Calculated properties

Calculations on a 2D sheet of PdTaNbS6 [Cm] (1L) with rev-vdW-DF2 yield an electronic density of states near the Fermi level (within about 0.2 eV) of 0.162 states/eV per atom.
With HSE06@PBE, we obtain for the (110) surface plane of GaP (gallium phosphide) (7.8 Å thick film) a calculated band gap of 1.96 eV. In the lab, bulk GaP (zincblende, F-43m) shows a band gap of 2.3 eV (300 K).
Calculations on ordered GeTe0.5Se0.5 [Pm] with LDA yield a bulk modulus B0 of 47 GPa. Experiment gives GeTe0.5Se0.5 (alloy, R3m) a bulk modulus of 43 GPa (synchrotron powder XRD in a diamond anvil cell).
With PBE, we obtain for a neutral vacancy on the boron sublattice (VB) (site 2 of 5) in B5N2P2As [Cm] (40-atom cell, chemical potentials of the pure elements) a formation enthalpy of 1.06 eV.
Calculations on the (100) surface plane of KAlF4 (potassium tetrafluoroaluminate) [I-4m2] (11.0 Å thick film) with r2SCAN+rVV10 yield an EA of 1.93 eV.
With LDA, we obtain for the (010) surface plane of α-HGaO2 (7.4 Å thick film) an ionization energy of 7.01 eV.
With PBE+D3(BJ), we obtain for In9Ga3Se6TeS5 [P31m] a V/N of 27.6 Å³/atom.
Calculations on the (100) surface plane of ordered In0.4Al0.6As [Imm2] (6.2 Å thick film) with MS2 (remark: doubtful: it includes the strain energy of another functional's geometry) yield an E_surf of 0.78 J/m2.
With PBE, we obtain for Ga3PN2 [Cmc21] a highest phonon frequency at q = 0 for the cell used in the calculation of 584.1 1/cm and a mixing enthalpy with respect to P3m1 GaP and P3m1 GaN of 118.8 meV atom⁻¹.
Calculations on the (0001) surface plane of hexagonal niobium disilicide (6.6 Å thick film) with LDA yield an electronic density of states near the Fermi level (within about 0.2 eV) of 0.943 states/eV per atom.
With PBE, we obtain for ScNbO4 (scandium niobate) [C2/c] a Debye temperature ΘD from the average sound velocity of 464.9 K.
Calculations on the (010) surface plane of IrPd2 [Cmmm] (17.4 Å thick film) with PBE yield a calculated band gap of 0.00 eV.